First-principles data

Q: What does DFT (LDA) give for Nb4C3Hf (P63/mmc, no. 194) ((0001) in-plane biaxial strain of +3%)?
A: The density of states within about 0.4 eV of the Fermi level is 0.640 states/eV per atom.

Task: estimate the DFT-r2SCAN result for TaWO4 (Pmn21) (remark: doubtful: it includes the strain energy of another functional's geometry).
Answer: formation energy -2.40 eV per atom

Q: What does MACE-MPA-0+D3(BJ) (machine-learned potential) give for Al4TeSe2S (P3m1) (on the lattice of Ga4TeSe2S)?
A: The bulk modulus is 25 GPa.

Q: What does GFN1-xTB (tight binding) give for SnMo3S5Se3 (P3m1, no. 156) (uniaxial strain ∥ [11-20]: -3%) (remark: doubtful: it relaxed to a cell whose proportions differ from the given one's by over 8%)?
A: The calculated band gap is 0.36 eV.

Q: What does DFT-PBEsol give for H2CdGeO4 (Pm, no. 6) ((001) in-plane biaxial strain of -1%)?
A: The volume is 8.8 Å³ per atom.

Task: estimate the DFT-PBEsol result for Sc2YN3 (P4/mmm, no. 123).
Answer: bulk modulus 193 GPa

Task: estimate the DFT-PBE result for WP2 (C2/m) (-1.2% uniaxial strain along [001]).
Answer: calculated band gap 0.00 eV
Measurements on unstrained WP2 (Cmc21) find a band gap of 0 eV (a metal, no gap).

Task: estimate the DFT-PBEsol result for In2PSb (P3m1, no. 156) ((11-20) in-plane biaxial strain of +0.5%).
Answer: volume 30.0 Å³ per atom